DFT results

With GGA-PBE, we obtain for LaAgPbSb (P4/nmm) a lattice constant a of 4.667 Å, a lattice constant c of 10.12 Å, a density of 8.672 g/cm³, a mean distance to the nearest neighbour of 3.143 Å, a shortest distance from Ag to its first shell of neighbours of 2.941 Å and a longest distance from Ag to its first shell of neighbours of 3.493 Å. Calculations on tetragonal ordered Hg$_{0.25}$Zn$_{0.75}$S (P$\bar{4}$m2) (-1.2% biaxial strain in the (001) plane) with GGA-PBEsol yield a lattice constant a of 3.810 Å, a lattice constant c of 11.25 Å, a density of 5.338 g/cm³, a mean distance to the nearest neighbour of 2.343 Å, a shortest distance from S to its first shell of neighbours of 2.314 Å and a longest distance from S to its first shell of neighbours of 2.520 Å. Calculations on tetragonal Mg$_6$N$_2$PSb (P4/mmm) (-1.2% uniaxial strain along [110]) with GGA-PBEsol yield a lattice constant a of 4.223 Å, a lattice constant c of 8.524 Å, a density of 3.568 g/cm³, a mean distance to the nearest neighbour of 2.276 Å, a shortest distance from Sb to its first shell of neighbours of 2.966 Å and a longest distance from Sb to its first shell of neighbours of 3.069 Å. Calculations on orthorhombic lithium aluminum tetrabromide (Cmmm) with PBE+D3(BJ) yield a lattice constant a of 8.381 Å, a lattice constant b of 9.358 Å, a lattice constant c of 3.753 Å, a density of 3.989 g/cm³ and a mean distance to the nearest neighbour of 2.507 Å. With GGA-PBE, we obtain for trigonal Nb$_2$TaNa$_3$O$_9$ (P$\bar{3}$m1) (+3% biaxial strain in the (0001) plane) a lattice constant a of 5.787 Å, a lattice constant c of 6.699 Å, a density of 4.955 g/cm³, a mean distance to the nearest neighbour of 2.163 Å, a shortest distance from O to its first shell of neighbours of 2.007 Å and a longest distance from O to its first shell of neighbours of 2.013 Å. With rev-vdW-DF2, we obtain for AuAlTeSe (P4/nmm) a lattice constant a of 3.825 Å, a lattice constant c of 12.79 Å, a density of 7.640 g/cm³, a mean distance to the nearest neighbour of 2.626 Å, a shortest distance from Au to its first shell of neighbours of 2.706 Å and a longest distance from Au to its first shell of neighbours of 2.706 Å. With GGA-PBEsol, we obtain for triclinic Nb$_2$Ta$_2$HfC$_5$ (P1) (Cm order) a lattice constant a of 4.473 Å, a lattice constant b of 5.479 Å, a lattice constant c of 5.479 Å, a density of 11.67 g/cm³ and a mean distance to the nearest neighbour of 2.221 Å. With GGA-PBE, we obtain for monoclinic NbHfGe$_2$Si$_2$ (C2) (-1% uniaxial strain along [010]) a lattice constant a of 5.054 Å, a lattice constant b of 8.593 Å, a lattice constant c of 5.131 Å, a density of 8.093 g/cm³, a mean distance to the nearest neighbour of 2.646 Å and a shortest distance from Hf to its first shell of neighbours of 2.679 Å. Calculations on Hf2ZrSiSe8 (Amm2) (at 0.5 GPa) with PBE+D3(BJ) yield a lattice constant a of 5.220 Å, a lattice constant b of 7.418 Å, a lattice constant c of 15.06 Å, a density of 6.310 g/cm³, a mean distance to the nearest neighbour of 2.516 Å and a shortest distance from Hf to its first shell of neighbours of 2.542 Å. Calculations on orthorhombic MoNbGe$_2$Si$_2$ (F222) (-2.25% uniaxial strain along [100]) with r2SCAN meta-GGA yield a lattice constant a of 4.679 Å, a lattice constant b of 8.695 Å, a lattice constant c of 8.707 Å, a density of 7.318 g/cm³, a mean distance to the nearest neighbour of 2.553 Å and a shortest distance from Si to its first shell of neighbours of 2.527 Å. With GGA-PBE, we obtain for orthorhombic Ag$_2$K$_2$GeSe$_4$ (Fddd) a lattice constant a of 6.713 Å, a lattice constant b of 14.13 Å, a lattice constant c of 22.16 Å, a density of 4.313 g/cm³ and a mean distance to the nearest neighbour of 2.655 Å. In experiments on it, a = 6.613, b = 13.776, c = 21.822 Å (on the paper's own axes). In experiments on Ag2K2GeSe4 (orthorhombic), the density is 4.56 g/cm³ (X-ray density). With GGA-PBEsol, we obtain for trigonal WNb$_6$C$_2$N$_5$ (P3m1) a lattice constant a of 2.946 Å, a lattice constant c of 19.95 Å, a density of 9.246 g/cm³, a mean distance to the nearest neighbour of 2.196 Å, a shortest distance from Nb to its first shell of neighbours of 2.190 Å and a longest distance from Nb to its first shell of neighbours of 2.300 Å.